Calculated properties

- La2Sc3Ga4 (space group P21/c): r²SCAN+rVV10 bulk modulus B 69 GPa
- CdSc2S4 (space group Fd-3m): HSE06 calculated lowest direct bandgap 1.97 eV, calculated electronic band gap E_g with SOC included 1.94 eV; vs observed: band gap 2.3 eV (spinel), optical gap 2.3 eV (spinel, optical absorption)
- CuI3 (space group P2/c): HSE06 calculated lowest direct bandgap 1.12 eV
- Sr15Cu8PdO24 (space group C2): HSE06 (remark: the magnetic order is undecided) maximum local moment m_max 1.24 Bohr magnetons, magnetisation μ_0M 0.03 T
- Tc3Co (space group P63/mmc): r²SCAN bulk modulus B 298 GPa
- BiCu8Mg4Ge4Te15(2 1 0) (space group Cm): r²SCAN surface energy γ 0.36 J/m²
- B1 calcium monoselenide: r²SCAN bulk modulus B 52 GPa; vs observed: bulk modulus 49 GPa (rock-salt)
- WGa15Si8Te8 (space group C2): r²SCAN+rVV10 bulk modulus B 60 GPa
- WZn3 (space group Pm-3m): r²SCAN atomic volume 13.9 Å³ per atom
- ordered FeGe0.5Si0.5(1 1 0) (space group P4/mmm), NM calculation: PBEsol work function φ 4.86 eV
- Ba5Ga5Pb (space group P-6m2): r²SCAN D_calc 5.98 g/cm³, E_hull (compound itself excluded from the hull) 9 meV per atom, cohesive energy (E_coh) 3.07 eV/atom, DOS at the Fermi level 0.35 per eV per atom
- SrMg2Sb2 (space group P-3m1): r²SCAN atomic volume 30.4 Å³ per atom; vs observed: volume 29.96 Å³/atom (diffraction)
- Co3NiSi8 (space group Pm-3m), dilute Ge solute: r²SCAN dilute heat of solution of Ge 0.46 eV, solution energy of Ge referenced to its chemical potential at saturation 0.46 eV, change in crystal volume on incorporating a single germanium impurity 2.8 Å³
- Gd3B2N4(1 0 0) (space group Immm): r²SCAN surface energy γ 1.76 J/m²
- WAlB (space group Cmcm), (010) surface: the study of adsorption in BEEF-vdW (on RPBE's structures) BEEF-vdW ensemble uncertainty in the H adsorption energy 0.14 eV, standard deviation σ_BEEF of the binding energy of adsorbed CO 0.31 eV, σ_BEEF-vdW(ΔE_ads(H) − ΔE_ads(CO)) 0.25 eV
- Nd5Ir2Bi (space group I4/mcm): r²SCAN mean formation energy of a set of vacancies 1.00 eV